First-principles data

Calculations on Sc8CS4 (R-3m) with DFT-r2SCAN yield a K0 of 86 GPa.
With DFT-PBEsol, we obtain for cubic Zr26FeP27 (Fm-3m) a K0 of 144 GPa.
In the lab, CuInTe2 (I-42d) shows a bulk modulus of 45 GPa (at room temperature). With DFT-r2SCAN, we obtain for chalcopyrite copper indium telluride a K0 of 49 GPa.
Calculations on tetragonal NaCo2B2 (I4/mmm) with DFT-r2SCAN yield a K0 of 69 GPa.
With DFT-r2SCAN, we obtain for Ni2Pd13 (P-1) a K0 of 181 GPa.
With r2SCAN+rVV10, we obtain for tetragonal Li2BaS2 (I4/mmm) a K0 of 49 GPa.
With DFT-r2SCAN, we obtain for monoclinic Rh2Al9 (P21/c) a K0 of 115 GPa.
Calculations on Hf4GaC2 (Cmcm) with DFT-r2SCAN yield a K0 of 175 GPa.
With DFT-r2SCAN, we obtain for Ni5GeSe2 (I4/mmm) a K0 of 43 GPa.
With DFT-r2SCAN, we obtain for Mg8Au6Zn (R-3) a K0 of 76 GPa.
With DFT-r2SCAN, we obtain for Mn3Al2B2 (Cmmm) (no spin) a K0 of 228 GPa.
Calculations on tetragonal barium tantalum oxynitride (P4/mmm) with DFT-r2SCAN yield a K0 of 204 GPa.
With DFT-r2SCAN, we obtain for tetragonal HfVSi (P4/nmm) a K0 of 171 GPa.
With r2SCAN+rVV10, we obtain for Li2PbGeS4 (I-42m) a K0 of 48 GPa.
With r2SCAN+rVV10, we obtain for CaNb2O4 (Pbcm) a K0 of 171 GPa.
With DFT-r2SCAN, we obtain for triclinic AgSi23O48 (P1) a K0 of 32 GPa.
Calculations on rhombohedral Mg8Au6Al (R-3) with DFT-r2SCAN yield a K0 of 78 GPa.
Calculations on rhombohedral BaSeF6 (R-3m) with r2SCAN+rVV10 yield a K0 of 61 GPa.
With DFT-r2SCAN, we obtain for Hf4Sn2CN (P-3m1) a K0 of 155 GPa.
With DFT-r2SCAN, we obtain for monoclinic Ba2Zn(PO4)2 (C2/m) a K0 of 67 GPa.
With r2SCAN+rVV10, we obtain for olivine-type lithium zinc iodide a K0 of 19 GPa.
Calculations on orthorhombic NdNiGe (Pnma) with DFT-r2SCAN yield a K0 of 84 GPa.
With DFT-r2SCAN, we obtain for hexagonal NaNi6Ge4 (P-6m2) a K0 of 146 GPa.
Calculations on orthorhombic Ga2VO4 (Imma) with r2SCAN+U+rVV10 yield a K0 of 204 GPa.